Simulation summary

Compound  Space group  Case  Theory  Remark  Result  experiment
Ga$_2$InBN$_4$  #187  -  PBEsol  -  calculated band gap 0.00 eV  -
Mn3FeNi12  P4/mmm  -  PW91  -  net magnetic moment μ 1.16 μB per atom  -
Fe$_2$IrPd$_3$Ni$_2$  #47  -  LDA  doubtful  net magnetic moment μ 1.04 μB per atom  -
AlB2-type ThAl$_2$  -  +2.4% [0001] uniaxial strain, lateral dimensions fixed  PBEsol  -  D(E) averaged from about 0.2 eV below to about 0.2 eV above E$_F$ 0.231 states/eV per atom; mean magnitude of the group velocity on the Fermi surface 4.169 10⁵ m/s; elastic strain energy 3.992 meV/atom; σ (uniaxial, tension positive) 2.321 GPa  -
RhNiAl$_2$  #123  -  PBE  -  Debye temperature derived from elastic moduli 480.1 K  -
Hf2TiVSe8  Pm  -  PBE  -  mean atomic volume 25.7 Å3/atom  -
GaAlAsSb  Pmm2  -3% biaxial strain in the (001) plane  PBE  without LO-TO splitting  highest phonon wavenumber at q = 0 (without LO–TO splitting) 350 cm^-1  -
rock-salt ZrN  Fm-3m  -  revTPSS  -  compression modulus 261 GPa  bulk modulus = 248 GPa
TaWC$_2$  #166  -  PBE  -  D(E) averaged from about 0.4 eV below to about 0.4 eV above E$_F$ 0.406 states/eV per atom  -
WMoSSe$_3$  #8  -  PBE+D3(BJ)  -  length of lattice vector a 25.91 Å; length of lattice vector b 3.247 Å; lattice parameter c 5.617 Å; density 7.900 g/cm^3; average distance from each atom to its closest neighbor 2.486 Å; cell angle beta (conventional cell) 102.5 deg  -
NiAs-type SnCu  #194  -  PBE  -  D(E) averaged from about 0.2 eV below to about 0.2 eV above E$_F$ 0.333 states/eV per atom; mean magnitude of the group velocity on the Fermi surface 11.07 10⁵ m/s  -
Ba$_2$BeO$_3$  #64  -  MACE-MPA-0 (machine-learned potential)  -  compression modulus 80 GPa  -